First-principles data

Calculations on hexagonal TaN [P-62m, #189] (+1% uniaxial strain along [1-100]) with r²SCAN yield an a of 5.244 Å, a length of lattice vector c of 2.909 Å, a mass per unit volume of 14.11 g/cm³, a nearest-neighbor distance averaged over all atoms of 2.086 Å, a minimum first-shell coordination distance d_min of Ta of 2.041 Å and a longest Ta bond length in the first coordination shell of 2.174 Å. In experiments on unstrained TaN (hexagonal, P-62m), the density is 14.1 g/cm³ (directly measured, not X-ray density). In experiments on unstrained TaN (ε, hexagonal, P-62m), a = 5.185, c = 2.908 Å (powder, Debye-Scherrer X-ray diffraction).

With MACE-MPA-0+D3(BJ) (machine-learned potential), we obtain for orthorhombic Y₃NbO₇ [Pnma, #62] a bulk modulus B of 133 GPa.

With PBEsol, we obtain for cubic TiMnCoGa [F-43m, #216] (-2.4% biaxial strain in the (001) plane) a mass per unit volume of 8.134 g/cm³, a nearest-neighbor distance averaged over all atoms of 2.487 Å, a minimum first-shell coordination distance d_min of Mn of 2.487 Å, a longest Mn bond length in the first coordination shell of 2.487 Å and a strain along the (001) plane normal of 2.772 %.

Calculations on orthorhombic Fe₆Pt₅Ni [Immm, #71] (-1% biaxial strain in the (100) plane) with PBEsol+DMFT yield a calculated energy band gap of 0.00 eV.

With r²SCAN, we obtain for tetragonal Y₆Al₃O₂ [I4/mmm, #139] (on the lattice of Y6In3O2) a DOS within ~0.4 eV of EF of 0.526 states/eV per atom, an arithmetic mean of the Voigt and Reuss shear moduli of 31.97 GPa, a VRH-averaged elastic modulus E of 80.64 GPa, an elastic constant C11 of 99.77 GPa, an elastic constant C12 of 49.21 GPa and an elastic constant C13 of 32.76 GPa.

With r2SCAN+SOC, we obtain for orthorhombic AuCu₄Mg₃Zn [Fmm2, #42] a DOS within ~0.2 eV of EF of 0.283 states/eV per atom.

With PBEsol, we obtain for tetragonal Co₂Ag₃Al₃ [P4/mmm, #123] (at 2.5 GPa) a DOS within ~0.2 eV of EF of 0.472 states/eV per atom, a spin polarization near the Fermi level of 3.68 %, a largest single-site spin moment (m_max) of 0.471 μ_B, a magnetocrystalline anisotropy energy (positive for an easy axis) of -0.003 meV/atom, a magnetocrystalline anisotropy energy per unit volume (positive values favor an easy axis) of -0.036 MJ/m³ and an orbital moment of the most magnetic element of 0.023 μ_B.

With r²SCAN, we obtain for tetragonal La₅CoSn [P4/mmm, #123] (-3.6% biaxial strain in the (001) plane) a reflectivity at 589 nm of 59.78 %, a RI at 589 nm of 2.650, an optical extinction coefficient at a wavelength of 589 nm of 3.610, a RI at 193 nm of 0.874 and an optical extinction coefficient at a wavelength of 193 nm of 2.085.

Calculations on trigonal MnCr₂O₈ [P-3, #147] (spins up-up-down) with LDA yield a net spin moment of 0.09 μ_B/atom.

With r2SCAN+rVV10, we obtain for Au5Cd4 [I4/mmm] a DOS within ~0.2 eV of EF of 0.283 states/eV per atom.

Calculations on AgCd2AlSe4 [P1] (P1 order with 54% unlike pairs) with HSEsol yield a calculated energy band gap of 0.71 eV.

Calculations on tetragonal AgCd₂InS₄ [I-42m, #121] with PET-MAD-S 1.6+D3(BJ) (machine-learned potential) yield an elastic constant C44 of 18.11 GPa, a Poisson's ratio from the Hill-averaged bulk and shear moduli of 0.405, a longitudinal sound velocity vl (polycrystalline) of 3.946 km s⁻¹, a shear sound speed (polycrystalline) of 1.578 km s⁻¹ and an elastic-constant Debye temperature TD of 183.0 K.

Calculations on orthorhombic MgAg₂SnTe₄ [Fmm2, #42] with PBEsol yield an energy relative to the I-4 ordering of 5.158 meV/atom.

Calculations on rhombohedral Cd₄Zn₃S₆Se [R3m, #160] with HSE06 yield a calculated energy band gap of 1.75 eV.

Calculations on monoclinic Cr₂MoTe₆ [C2/m, #12] with rVV10 (remark: doubtful) yield a DOS within ~0.2 eV of EF of 0.615 states/eV per atom, a spin polarization near the Fermi level of 5.62 % and a largest single-site spin moment (m_max) of 2.474 μ_B.

Calculations on rhombohedral FeZnPb₂O₆ [R3, #146] (+1.5% uniaxial strain along [0001]) with PET-OMat-S (machine-learned potential) yield a cell volume per atom of 13.1 Å3/atom.

With r²SCAN, we obtain for monoclinic LiAgHgSnS₃Te [Cc, #9] a cell volume per atom of 25.9 Å3/atom.

Calculations on monoclinic H₄MnO₂Cl₂ [C2/m, #12] (+3% uniaxial strain along [001]) with r²SCAN (remark: not the ground state) yield an a of 7.278 Å, a b-axis lattice constant of 8.611 Å, a length of lattice vector c of 3.794 Å, a mass per unit volume of 2.293 g/cm³, a nearest-neighbor distance averaged over all atoms of 1.376 Å and a minimum first-shell coordination distance d_min of H of 0.977 Å. Experiment gives H4MnO2Cl2 (C2/m) a = 7.406, b = 8.803, c = 3.688 Å (298 K, X-ray powder diffraction, on the paper's own axes). Experiment gives unstrained H4MnO2Cl2 (C2/m) a density of 2.272 g/cm³ (pycnometry).

With PET-OMat-S (machine-learned potential), we obtain for hexagonal HfSiC₂ [P6₃mc, #186] an elastic constant C44 of 27.40 GPa, a Poisson's ratio from the Hill-averaged bulk and shear moduli of 0.342, a longitudinal sound velocity vl (polycrystalline) of 5.731 km s⁻¹, a shear sound speed (polycrystalline) of 2.811 km s⁻¹ and an elastic-constant Debye temperature TD of 396.1 K.

With HSEsol, we obtain for rhombohedral Ba₂ScBiO₆ [R-3, #148] (on the lattice of Pb2ScBiO6) a calculated energy band gap of 3.90 eV.

With PBEsol, we obtain for tetragonal Sc₂Cu₂Al [P4/mbm, #127] a calculated energy band gap of 0.00 eV.

With rVV10, we obtain for C12H16Cl2AgN4O8 [P-1] a cell volume per atom of 9.9 Å3/atom.

With r²SCAN, we obtain for tetragonal ZrGe₄SiN₈ [I-4, #82] (remark: doubtful: the cell is unstable against strain in DFT) an elastic constant C11 of 186.3 GPa, an elastic constant C12 of 251.5 GPa, an elastic constant C13 of 154.5 GPa, an elastic constant C33 of 240.4 GPa and an elastic constant C44 of 97.27 GPa.

Calculations on CaReF6 [R-3] (-0.8% uniaxial strain along [0001]) with PBEsol yield a largest single-site spin moment (m_max) of 2.348 μ_B and a median of the optical transition energies of 10.73 eV.